crystal	symmetry	system	functional	remark	result	measured
monoclinic Ni2Fe3	C2/m	biaxial ε∥ = -2.4%, (100) plane	PBEsol	-	a-axis length 11.73 Å; unit-cell parameter b 3.878 Å; c-axis lattice parameter 2.365 Å; ρ 8.829 g/cm^3; average nearest-neighbour interatomic distance 2.365 Å; shortest Ni–X distance (X in the first shell) 2.365 Å	-
orthorhombic CeTh2O6	Immm	+0.8% strain applied along the [001] axis	r2SCAN+D4	doubtful	CBM effective mass 6.72 m_e	-
Pd	Fm-3m	-	PBE	-	atomic volume 15.3 Å³ per atom	volume = 14.75 Å³/atom (diffraction)
monoclinic SiZrO4	P21/c	under 3 GPa pressure	rigid-ion Morse (force field)	-	atomic volume 10.3 Å³ per atom	SiZrO4 (I41/amd) at ambient pressure: volume = 10.94 Å³/atom (diffraction)
Na2CoGeO4	P-3m1	-	PBEsol	-	ΔHf -1.09 eV/atom	-
monoclinic CdSnGe2N4	Cm	-	LDA	-	ΔHf -0.15 eV/atom	-
hexagonal BiAgBa	P63/mmc	-	PBEsol	-	atomic volume 32.1 Å³ per atom	volume = 32.39 Å³/atom (diffraction)
TiZrS2Se2	-	2D form, εxx = +2%, other strain components zero, x ∥ shortest lattice vector	PBEsol	-	average nearest-neighbour interatomic distance 2.490 Å; distance between the outermost atomic planes 3.014 Å; shortest S–X distance (X in the first shell) 2.426 Å; longest S–X distance (X = first-shell neighbor) 2.519 Å	-
tetragonal CdZnO2	P4/mmm	biaxial ε∥ = +3.6%, (100) plane	r2SCAN	-	DOS near EF (about ±0.2 eV) 0.053 states/eV per atom; strain energy Es 22.72 meV atom⁻¹; direction-averaged in-plane stress σip (positive for tension) 8.582 GPa	-
monoclinic VTi3C2N2	Cm	biaxial ε∥ = -2.4%, (001) plane	PW91	-	DOS near EF (about ±0.2 eV) 0.427 states/eV per atom; strain energy Es 22.17 meV atom⁻¹; direction-averaged in-plane stress σip (positive for tension) -15.91 GPa	-
monoclinic Al2GaIn2Sb5	Cm	biaxial ε∥ = -3%, (001) plane	optB88-vdW	-	computed lowest direct band-gap energy E_dir 0.297 eV	-
tetragonal ZrHfN2	P4/mmm	-	SevenNet-0 (machine-learned potential)	-	lowest zone-center optical phonon frequency (negative if imaginary) -40.26 cm^-1	-
hexagonal Cu5Ca	P6/mmm	-	SevenNet-l3i5 (machine-learned potential)	-	ΔHf -0.12 eV/atom	-
In2AlSb2As	P3m1	+1.2% biaxial strain in the (0001) plane	PBEsol	-	strain component in the direction normal to (0001) -0.713 %	-
Mn6ZnGeC2	P4/mmm	+1.5% uniaxial strain along [001], other dimensions held	AM05	-	computed band gap 0.00 eV	-
rhombohedral PbLi8O6	R-3	+1.6% strain applied along the [0001] axis	PBE0@PBE	-	computed lowest direct band-gap energy E_dir 4.834 eV	-